Calculated properties

formula & symmetry & system & method & remark & result & lab value \\
\hline
orthorhombic Mo$_3$Nb$_6$ZrHf$_2$ & Cmmm & - & r2SCAN & - & atomic volume 18 Å³ per atom & - \\
rhombohedral BiInRb$_2$I$_6$ & R$\bar{3}$ & -2.4% biaxial strain in the (11-20) plane & r2SCAN & - & atomic volume 47 Å³ per atom & - \\
trigonal Al$_2$RhNi & P3m1 & on the lattice of NiCuAl2 & HSE12+SOC & - & density of states within about 0.2 eV of the Fermi energy 0.373 states/eV per atom; average band velocity magnitude at E$_F$ 5.969 10⁵ m/s & - \\
Y2TeSeF2 & C2/m & -0.5% biaxial strain in the (010) plane & r2SCAN & - & atomic volume 23 Å³ per atom & - \\
cubic TiMg$_6$O$_8$ & Fm$\bar{3}$m & +0.75% uniaxial strain along [001] & r2SCAN+rVV10 & - & atomic volume 10 Å³ per atom & - \\
orthorhombic ZnHg$_2$Se$_3$ & Imm2 & - & MACE-MPA-0 (machine-learned potential) & - & highest Γ-point phonon frequency of the simulation cell 189.5 cm⁻¹ & - \\
rhombohedral Al$_3$In$_5$Sb$_8$ & R3m & - & r2SCAN & - & atomic volume 33 Å³ per atom & - \\
rhombohedral SnMgTe$_2$ & R$\bar{3}$m & at 2 GPa & HISS & - & calculated band gap 0.0 eV & - \\
cubic TiSeTe & F$\bar{4}$3m & on the lattice of HfSeTe & PBEsol & - & density of states within about 0.4 eV of the Fermi energy 0.612 states/eV per atom & - \\
trigonal Al$_3$NPSb & P3m1 & - & r2SCAN & - & formation energy -0.4 eV/atom & - \\
hexagonal AgKSe & P6$_3$/mmc & - & r2SCAN & without LO-TO splitting & highest Γ-point phonon frequency 154 cm⁻¹ & - \\
monoclinic Zn$_4$Au$_4$InMgBa$_2$ & C2/m & - & PBEsol & without LO-TO splitting & highest Γ-point phonon frequency 220 cm⁻¹ & - \\
monoclinic LiNaBF$_5$ & C2/c & - & PET-MAD-S 1.6 (machine-learned potential) & - & elastic Debye temperature θ$_D$ 420.2 K & - \\
orthorhombic TiSc$_2$N & Immm & - & r2SCAN & - & density of states within about 0.2 eV of the Fermi energy 0.719 states/eV per atom; average band velocity magnitude at E$_F$ 2.540 10⁵ m/s & - \\
cubic Co$_4$NbSc & F$\bar{4}$3m & - & vdW-DF-cx & - & formation energy -0.3 eV/atom & - \\
monoclinic PbSb$_2$O$_6$ & C2/m & - & LDA+U & - & calculated band gap 0.8 eV & PbSb2O6 (P-31m): band gap = 3.54 eV (powder, UV-vis diffuse reflectance) \\
tetragonal MgLuNO & P4/mmm & - & r2SCAN & - & calculated band gap 1.3 eV & - \\
monoclinic SnSi$_2$Ge$_3$ & Cm & +1% biaxial strain in the (001) plane & GFN1-xTB (tight binding) & without LO-TO splitting & highest Γ-point phonon frequency 394 cm⁻¹ & - \\
tetragonal AlCoGe & P4/nmm & - & HSE06 & - & density of states within about 0.4 eV of the Fermi energy 0.252 states/eV per atom; degree of spin polarisation around E$_F$ 2.96 %; largest local spin magnetic moment μ$_{spin}$ 0.868 Bohr magnetons & - \\
ScZrRuRh & P4mm & - & HSE06 & doubtful: it includes the strain energy of another functional's geometry & formation energy -1.0 eV/atom & - \\
monoclinic AgCuSi$_2$N$_2$O$_2$ & Pm & - & HSE06 & - & calculated smallest direct gap 2.506 eV; harmonic mean of the directional hole effective masses 0.642 mₑ & - \\
Cs2NbOCl5 & I4mm & - & SevenNet-l3i5 (machine-learned potential) & - & atomic volume 32 Å³ per atom & - \\
NiAs-type TiAs & - & at 2 GPa & r2SCAN+rVV10 & - & density of states within about 0.2 eV of the Fermi energy 0.739 states/eV per atom; average band velocity magnitude at E$_F$ 3.238 10⁵ m/s & - \\
Mg2ZrN2 & P-3m1 & -1% uniaxial strain along [0001] & HSE06 & without LO-TO splitting & highest Γ-point phonon frequency 527 cm⁻¹ & - \\